Formula	Space group	System	Method	Remark	Result	expt.
A15 Mo<sub>3</sub>Ga	-	-1.5% uniaxial strain along [001]	PBE	-	N(E) within ~0.2 eV of E<sub>F</sub> 0.454 states/eV per atom; energy difference ΔE with respect to the unstrained lattice 4.315 meV atom⁻¹; tension-positive uniaxial stress -5.824 GPa	-
ZnO	-	-	PET-MAD-S 1.6 (machine-learned potential)	-	C<sub>44</sub> 37.47 GPa; Poisson's ratio (Hill) 0.373; aggregate compressional wave velocity V<sub>P</sub> 5.957 km s⁻¹; transverse wave speed c<sub>T</sub> in a polycrystalline solid 2.679 km s⁻¹; Debye temperature (elastic) 395.2 K	C44 = 42.47 GPa (hexagonal, single crystal, 298 K), Poisson's ratio = 0.357 (wurtzite, single crystal, 293 K, Hill average from single-crystal constants, ultrasonic pulse), longitudinal speed of sound = 6.4 km/s (300 K), transverse speed of sound = 2.73 km/s (303 K), Debye temperature = 416 K (wurtzite, calorimetric, low-temperature limit)
Ti<sub>3</sub>Co<sub>3</sub>Si<sub>2</sub>Ge	P-6	-2% biaxial strain in the (0001) plane	PBE	-	volume 13 A^3/atom	-
Mn<sub>3</sub>GaN	Pm-3m	-	PBEsol	-	net magnetization 0.6 Bohr magnetons per atom	-
LaRu<sub>2</sub>Si<sub>2</sub>	I4/mmm	-	r2SCAN	-	N(E) within ~0.2 eV of E<sub>F</sub> 0.400 states/eV per atom	-
TiSiC2	P63mc	-2% biaxial strain in the (0001) plane	PBEsol	-	unit cell dimension a 3.157 Å; c-axis length 10.49 Å; ρ<sub>calc</sub> 3.667 g/cm^3; mean nearest-neighbour distance 1.905 Å; distance from titanium to the closest atom in its first coordination shell 1.958 Å; maximum first-shell bond length around titanium 2.102 Å	-
Ga	Cmce	+3.6% biaxial strain in the (100) plane, other dimensions held	PBE	without LO-TO splitting	highest-frequency Γ mode without LO–TO splitting 195 cm^-1	unstrained Ga (Cmce): highest zone-centre phonon = 246 cm⁻¹ (Raman scattering)
In<sub>5</sub>AlN<sub>3</sub>As<sub>3</sub>	Cm	+1.5% uniaxial strain along [010]	PBE	-	maximum first-shell bond length around aluminum 1.931 Å; mean ε<sub>trans</sub> -0.459 %	-
PtIrNiAl	R3m	-	SevenNet-l3i5 (machine-learned potential)	-	formation energy per atom -0.3 eV/atom	-
BiTaO<sub>4</sub>	Cmmm	-	PBE	-	volume 15 A^3/atom	BiTaO4 (Pnna): volume = 13.72 Å³/atom (diffraction)
PbSi<sub>4</sub>C<sub>5</sub>	I-4	-	PBEsol	-	volume 12 A^3/atom	-
Na2TeO3	Pma2	-0.75% uniaxial strain along [100]	PET-OMAD-S (machine-learned potential)	-	energy difference ΔE with respect to the unstrained lattice 0.253 meV atom⁻¹; tension-positive uniaxial stress -0.699 GPa	-
HfWSiC	Pmmm	-	PBEsol	-	computed band gap 0.0 eV	-
Au<sub>2</sub>Ni<sub>3</sub>Sb<sub>2</sub>	Cm	-	LDA	-	computed band gap 0.0 eV	-
Ta<sub>2</sub>PbSiGe<sub>4</sub>	P-42m	-2% biaxial strain in the (001) plane	PET-MAD-S 1.6 (machine-learned potential)	-	energy difference ΔE with respect to the unstrained lattice 3.278 meV atom⁻¹; average of the two in-plane principal stresses (tension taken as positive) -0.933 GPa	-
FeF<sub>2</sub>	P4<sub>2</sub>/mnm	-	PBEsol	-	ρ<sub>calc</sub> 4.487 g/cm^3; mean nearest-neighbour distance 2.001 Å; c-axis length 2.771 Å; average of the 6 shortest interatomic distances from the Fe site 2.048 Å	density = 4.28 g/cm³ (rutile), a = 4.696, c = 3.308 Å (rutile, single crystal, 298 K, single-crystal X-ray diffraction)
In<sub>2</sub>NI	P-6m2	-	rVV10	-	formation energy per atom 0.1 eV/atom	-
FeSi	F-43m	-	PET-OMat-S (machine-learned potential)	-	formation energy per atom 0.7 eV/atom	FeSi (FeSi type, P213): formation enthalpy = -19.2 kcal/mol
Sn4C9Si3	P3m1	at 4 GPa	rev-vdW-DF2	-	N(E) within ~0.4 eV of E<sub>F</sub> 0.164 states/eV per atom	-
HfZrW2Mo2	Imm2	-	LDA	-	volume 18 A^3/atom	-
Sr<sub>3</sub>AlAs<sub>3</sub>	Cmce	-1.5% uniaxial strain along [100]	r2SCAN	-	maximum first-shell bond length around strontium 3.619 Å; mean ε<sub>trans</sub> 0.355 %	-
GeIn<sub>2</sub>STe<sub>3</sub>	R3m	-	LDA	-	volume 26 A^3/atom	-
Tl2Ba2CuO6	I4/mmm	+1.5% biaxial strain in the (100) plane	MACE-MPA-0 (machine-learned potential)	-	volume 17 A^3/atom	unstrained Tl2Ba2CuO6 (Cmce): volume = 15.87 Å³/atom (diffraction)
zinc-blende SiGe	F-43m	-	HSEsol	-	computed band gap 1.1 eV	Si0.5Ge0.5 (alloy, amorphous): optical gap = 1.45 eV (film, hydrogenated a-Si,Ge:H, about 50 at.% Ge, glow discharge, Tauc plot)